Calculated properties

Formula, Symmetry, Functional, V/N [Å³/atom], experimental value
Cu₂S, #90, r2SCAN+rVV10, 16, Cu2S (P43212): volume = 15.02 Å³/atom (diffraction)